SnSb2Te4 in R-3m | LDA | formation energy per atom: -0.17 eV per atom; vs measured: formation enthalpy -143.6 kJ/mol (298 K, EMF measurements)
HfC, (001)-cut slab, thickness of about 12 Å, with substitution of the outermost Hf by Zr | LDA | workfunction: 4.26 eV
Ge4STeSe2 in Pm, #6 | r2SCAN+rVV10 | calculated E_gap: 0.91 eV
Hf2GeSiO8 in C2/m | MACE-MPA-0 (machine-learned potential) | formation energy per atom: -2.89 eV per atom
TiAl2 in P2_1/m, #11 | PBEsol | cell volume per atom: 15.8 Å³/atom; vs measured: TiAl2 (Cmmm): volume 16.09 Å³/atom (diffraction)
ordered SnS0.5Se1.5 in Pc, #7, freestanding sheet, 1 ML | LDA (remark: doubtful) | conduction band minimum below the vacuum level: 5.45 eV
CoNi(10-10) in R-3m, #166, d_slab = 5.6 Å | EAM (force field) | surface energy σ: 2.13 J m-2
ordered Si0.5Ge0.25Sn0.25 in P-4m2, #115, biaxially strained by +0.75% in the (001) plane | PBE | lattice parameter a: 4.156 Å | lattice parameter c: 5.821 Å
Cd2AsI in R3m, #160, As_I^{×} defect, 28-atom cell, chemical potentials of the pure elements | PET-OMat-S+D3(BJ) (machine-learned potential) | defect formation enthalpy ΔH_f: 1.77 eV
ordered Al0.5Ga0.5P(11-20) in P3m1, #156, d_slab = 3.9 Å | PET-OMat-S (machine-learned potential) | surface energy σ: 0.62 J m-2
In2SeS, Sb substituting for S in a sheet, 11.1% Sb | PBEsol (remark: doubtful) | IP: 5.86 eV
AgGaSeTe in Cm | LDA | density of states N(E) averaged over approximately E_F ± 0.2 eV: 0.412 states/eV per atom | Fermi-surface average of v_F: 6.887 10⁵ m/s
SnPb5S4Se2 in P2/m, #10 | r2SCAN+rVV10 | calculated E_gap (HOMO-LUMO): 0.019 eV
CeSn3 in Pm-3m, #221 | PBE | cell volume per atom: 26.3 Å³/atom; vs measured: volume 26.14 Å³/atom (diffraction)
Ga3Sc2AlN6 in P31m, #157 | MACE-MPA-0 (machine-learned potential) (remark: without LO-TO splitting) | highest-frequency Γ mode without LO–TO splitting: 676 cm^-1
β-SnTe, Vac_Sn^{×} defect, 32-atom simulation cell | PBEsol | mean radial displacement of the defect's first coordination shell (positive outward): 0.012 Å | largest host-atom relaxation distance: 0.045 Å
GeSi3C3Sn in Pm, #6 | PBE | density of states N(E) averaged over approximately E_F ± 0.4 eV: 0.084 states/eV per atom
PdTa2S4Se2, freestanding sheet | r2SCAN | density of states N(E) averaged over approximately E_F ± 0.4 eV: 0.140 states/eV per atom
CsHgSbS3 in Cmc2_1, #36 | PBEsol+D3 | calculated E_gap: 1.19 eV
Ti2N2ClBr in Pmm2, #25, S_Br defect, 1/4 substitution | LDA (remark: doubtful) | net magnetic moment of the simulation cell (spin only): 0.500 μ_B | largest on-site spin moment: 0.312 μ_B
WSSe, Vac_Se^{×} defect in a sheet, 36-atom cell, chemical potentials of the pure elements | SevenNet-l3i5 (machine-learned potential) | defect formation enthalpy ΔH_f: 1.98 eV
Zr2CN in P4/mmm, #123 | PBEsol | density of states N(E) averaged over approximately E_F ± 0.2 eV: 0.251 states/eV per atom | Fermi-surface average of v_F: 8.032 10⁵ m/s
W2Mo(110) in Cmme, #67, d_slab = 6.4 Å | LDA | density of states N(E) averaged over approximately E_F ± 0.2 eV: 0.998 states/eV per atom
Nb3WO8 in C2/m, #12 | PBEsol | cell volume per atom: 11.5 Å³/atom
β-Sn3N4(0001), d_slab = 8.6 Å | HSE06 | IP: 6.38 eV; vs measured: Sn3N4 (Fd-3m): ionisation energy 5.9 eV (film)
HfSnS2Se2 in P2/m, #10, freestanding sheet, 3-layer-thick film | PBE+D3(BJ) | mean nearest-neighbour (NN) spacing: 2.605 Å | thickness between the outermost atoms: 15.30 Å | avg. interlayer spacing: 6.009 Å
ordered TaAs0.5P0.5(010) in Imm2, #44, d_slab = 3.4 Å | PBE | mean nearest-neighbour (NN) spacing: 2.462 Å | slab thickness d between the centres of the outermost atoms: 4.804 Å | minimum atomic pair distance r_min: 2.424 Å
α-Sr2CrO4 in I4/mmm, (001) surface, 12.7 Å film | PBEsol (remark: doubtful: it includes the strain energy of another functional's geometry) | surface energy σ: 0.66 J m-2
Al in I4/mmm, Ag substituting for Al, 1 in 36 | LDA (remark: doubtful: it includes the strain energy of another functional's geometry) | substitutional energy: 0.02 eV
MgHgZn3S5 in Cm, #8, Vac_Zn^{×} defect (site 3 of 3), 30-atom cell, chemical potentials of the pure elements | PBEsol (remark: doubtful: it includes the strain energy of another functional's geometry) | defect formation enthalpy ΔH_f: 3.96 eV
PtNiGe2(010) in Pmc2_1, #26, d_slab = 17.9 Å | PW91 | calculated E_gap: 0.00 eV
SnTi2S6 in P-3m1, #164, Bi_S defect (site 1 of 3), 16.7% Bi doping | LDA (remark: doubtful) | net magnetic moment of the simulation cell (spin only): 0.167 μ_B | largest on-site spin moment: 0.141 μ_B